First-principles data

When cubic zirconium dioxide (at 5 GPa) is calculated with DFT (PBE) (remark: without LO-TO splitting), the highest-frequency Γ mode without LO–TO splitting is 566 cm-1. Measurements on ZrO2 (monoclinic, P21/c) at ambient pressure find a highest zone-centre phonon of 753 cm⁻¹ (powder, Raman spectroscopy).

When Si₄GeSn₃ (Cm, #8) is calculated with PET-OMat-S (machine-learned potential) (remark: without LO-TO splitting), the highest-frequency Γ mode without LO–TO splitting is 452 cm-1.

We ran r2SCAN meta-GGA on rock salt NaCl (Fm3̄m, #225) (remark: without LO-TO splitting) and found that its highest-frequency Γ mode without LO–TO splitting is 179 cm-1. In experiments on NaCl (Fm-3m), the highest zone-centre phonon is 164 cm⁻¹ (film, far-infrared transmission).

When Al₂AsSb (R3m, #160) (-1.5% biaxial strain parallel to (0001)) is calculated with MACE-MPA-0 (machine-learned potential) (remark: without LO-TO splitting), the highest-frequency Γ mode without LO–TO splitting is 340 cm-1.

We ran DFT-LDA on TiSnS₄ (I4̄, #82) (uniaxially strained by -1.5% along [001]) (remark: without LO-TO splitting) and found that its highest-frequency Γ mode without LO–TO splitting is 433 cm-1.

When Pd2InSb (Pmma) is calculated with MACE-MPA-0 (machine-learned potential) (remark: without LO-TO splitting), the highest-frequency Γ mode without LO–TO splitting is 180 cm-1.

We ran DFT (PBE) on B2 nickel monoaluminide (-0.8% biaxial strain parallel to (111)) (remark: without LO-TO splitting) and found that its highest-frequency Γ mode without LO–TO splitting is 308 cm-1.

When BaSrTiSnO₆ (Pmm2, #25) is calculated with MACE-MPA-0 (machine-learned potential) (remark: without LO-TO splitting), the highest-frequency Γ mode without LO–TO splitting is 710 cm-1.

We ran PET-MAD-S 1.6 (machine-learned potential) on CdZnCl₄ (I4̄, #82) (remark: without LO-TO splitting) and found that its highest-frequency Γ mode without LO–TO splitting is 290 cm-1.

We ran MACE-MPA-0 (machine-learned potential) on MgCo₄O₅ (I4̄, #82) (remark: without LO-TO splitting) and found that its highest-frequency Γ mode without LO–TO splitting is 481 cm-1.

When GeSi₃C₃Sn (P3m1, #156) is calculated with GFN1-xTB (tight binding) (remark: without LO-TO splitting), the highest-frequency Γ mode without LO–TO splitting is 792 cm-1.

We ran GFN1-xTB (tight binding) on fluorite-type cobalt disilicide (Fm3̄m, #225) (uniaxially strained by -1% along [111]) (remark: without LO-TO splitting) and found that its highest-frequency Γ mode without LO–TO splitting is 342 cm-1.

When rock salt strontium sulphide (Fm3̄m, #225) is calculated with revPBE (remark: without LO-TO splitting), the highest-frequency Γ mode without LO–TO splitting is 163 cm-1. In experiments on it, the zone-centre TO phonon is 194 cm⁻¹ (NaCl type).

When VTiSi (F4̄3m, #216) is calculated with DFT (PBEsol) (remark: without LO-TO splitting), the highest-frequency Γ mode without LO–TO splitting is 324 cm-1.

When L12 trinickel silicide (+1% biaxial strain parallel to (001)) is calculated with GFN1-xTB (tight binding) (remark: without LO-TO splitting), the highest-frequency Γ mode without LO–TO splitting is 157 cm-1.

We ran WC on cubic rhenium trioxide (+1% biaxial strain parallel to (110)) (remark: without LO-TO splitting) and found that its highest-frequency Γ mode without LO–TO splitting is 735 cm-1.